{"formula": "MnFeCo", "sg": "I4mm", "xc": "vdW-DF-cx", "remark": "doubtful", "V/N [Å³ per atom]": 10.3}
{"formula": "Cd2Sn4S3Se3", "sg": "P2/m, No. 10", "case": "(100) biaxial strain, ε = +3%", "xc": "PET-OMAD-S (machine-learned potential)", "V/N [Å³ per atom]": 24.3}
{"formula": "WReSe4", "sg": "P-6m2", "xc": "PBE+D3(BJ)", "V/N [Å³ per atom]": 19.5}
{"formula": "ZnCd", "sg": "Pm-3m", "case": "at 1 GPa", "xc": "PW91", "V/N [Å³ per atom]": 19.0}
{"formula": "zinc blende GaN", "sg": "F-43m, No. 216", "case": "+2.25% strain applied along the [111] axis", "xc": "GFN1-xTB (tight binding)", "V/N [Å³ per atom]": 13.1, "measured": "unstrained GaN (P63mc): volume 11.52 Å³/atom (diffraction)"}
{"formula": "GeSiS4", "sg": "I-4, No. 82", "case": "+3.6% strain applied along the [110] axis", "xc": "WC", "V/N [Å³ per atom]": 23.1}
{"formula": "Ta2Se5", "sg": "I4/mmm", "xc": "MACE-MPA-0 (machine-learned potential)", "V/N [Å³ per atom]": 40.2}
{"formula": "MgO", "sg": "Fm-3m", "xc": "LDA", "V/N [Å³ per atom]": 9.0, "measured": "volume 9.34 Å³/atom (diffraction)"}
{"formula": "Ta4Co7Cu", "sg": "C2/m, No. 12", "case": "(100) biaxial strain, ε = +1%", "xc": "AM05", "V/N [Å³ per atom]": 12.4}
{"formula": "NiAgCuAl", "sg": "F-43m, No. 216", "xc": "PBEsol", "V/N [Å³ per atom]": 13.1}
{"formula": "Mg2HfSiP4", "sg": "I-4, No. 82", "case": "under an applied pressure of 10 GPa", "xc": "PET-MAD-S 1.6 (machine-learned potential)", "V/N [Å³ per atom]": 15.8}
{"formula": "Hg5SSe2Te2", "sg": "Imm2, No. 44", "xc": "MS2", "V/N [Å³ per atom]": 30.6}